According to HSE06, ZnTa4In5 in P4/mmm has a volume of 20 Å³ per atom.
According to AM05, NaCu2AsSe4 in P-42m, No. 111 has a volume of 24 Å³ per atom.
At the PET-OMat-S (machine-learned potential) level, MgRh2S4 in Fd-3m, No. 227 shows a volume of 19 Å³ per atom.
At the GFN1-xTB (tight binding) level, ramsdellite TiO2 ([010] axis strained uniaxially by -1.5%) shows a volume of 10 Å³ per atom. When unstrained TiO2 (Pnma) is measured, the volume is 11.43 Å³/atom (diffraction).
According to r2SCAN, Y4RuNi3 in I4/mmm, No. 139 (I4/mmm-ordered, unlike-pair fraction 50%) has a volume of 19 Å³ per atom.
At the HSE06 level, CsPdC2N2Br in I4/mmm, No. 139 shows a volume of 27 Å³ per atom.
At the MACE-MPA-0 (machine-learned potential) level, Cu2CdSnS3Se in Cc shows a volume of 23 Å³ per atom.
At the rev-vdW-DF2 level, SnO in Cmce, No. 64 shows a volume of 18 Å³ per atom. Experiment gives SnO (P4/nmm) a volume of 17.48 Å³/atom (diffraction).
According to PET-OMAD-S (machine-learned potential), Sr4Au3Sb in I4/mmm, No. 139 (+1% (001) biaxial strain) has a volume of 28 Å³ per atom.
According to PBEsol, NaBaCdSb in F-43m, No. 216 has a volume of 31 Å³ per atom.
At the PBEsol level, KTlCdSnS4 in I222, No. 23 shows a volume of 25 Å³ per atom.
At the PET-OMAD-S (machine-learned potential) level, Ba2MgWO6 in P4/mmm, No. 123 (P4/mmm-ordered, unlike-pair fraction 67%) shows a volume of 13 Å³ per atom. In experiments on Ba2MgWO6 (Fm-3m), the volume is 13.35 Å³/atom (diffraction).
According to r2SCAN, TiNb5Al2 in P-4m2, No. 115 has a volume of 17 Å³ per atom.
According to r2SCAN, monoclinic FeNbO4 in P2/c, No. 13 (-1% (001) biaxial strain) has a volume of 11 Å³ per atom. Measurements on unstrained FeNbO4 (P2/c) find a volume of 10.82 Å³/atom (diffraction).
According to MACE-MPA-0 (machine-learned potential), SrIrGe3 in I4mm (-0.75% uniaxial strain along [110]) has a volume of 21 Å³ per atom.
At the MS-B86bl level, TaNbN2 in P-3m1, No. 164 (+0.75% (11-20) biaxial strain) shows a volume of 11 Å³ per atom.